Calculated properties

| Formula | Symmetry | Case | Method | Volume per atom [Å³ per atom] | lab value |
|---|---|---|---|---|---|
| Li₂VNbO₆ | Fm-3m | - | revTPSS | 11.5 | - |
| NiAs-type BaO | P6₃/mmc | - | MACE-MPA-0 (machine-learned potential) | 21.6 | - |
| AgCu7O4 | C2/m | +4.5% biaxial strain in the (001) plane | PBEsol | 13.3 | - |
| MgSiAs₂O₈ | Amm2 | uniaxial [010] strain of +1% | PET-MAD-S 1.6 (machine-learned potential) | 11.2 | - |
| ordered Ge₀.₃₇₅Si₀.₆₂₅ | Amm2 | uniaxial [010] strain of -2.4% | GFN1-xTB (tight binding) | 22.6 | - |
| Ti₂HfMoC₄ | C2/m | uniaxial [010] strain of -1.2% | PET-OMAD-S (machine-learned potential) | 10.4 | - |
| AuCuSn₂ | P-3m1 | uniaxial [1-100] strain of -1.5% | revPBE+D3(BJ) | 20.0 | - |
| hexagonal La2O3 | P-3m1 | - | SevenNet-l3i5 (machine-learned potential) | 16.6 | La2O3 (Ia-3): volume = 18.62 Å³/atom (diffraction) |
| ordered GaP₀.₅As₀.₅ | P3m1 | +4.5% (0001) biaxial strain | GFN1-xTB (tight binding) | 24.8 | - |
| TiSiO₄ | P2 | uniaxial [010] strain of +0.75% | PBEsol | 15.9 | - |
| CdZn3S3Se | P3m1 | +3% biaxial strain in the (0001) plane | PBEsol | 22.2 | - |
| Os₂GaP | P2₁ | - | PBEsol | 14.0 | - |
| SnZnO₂ | R3m | - | PBEsol | 14.4 | - |
| Zr₂HF | P-4m2 | pressurized to 6 GPa | PBE | 13.9 | - |
| TiGeSiO₆ | P2 | -3% (001) biaxial strain | PBEsol | 16.3 | - |
| La2CuP2Se | P-6m2 | - | MACE-MPA-0 (machine-learned potential) | 30.9 | - |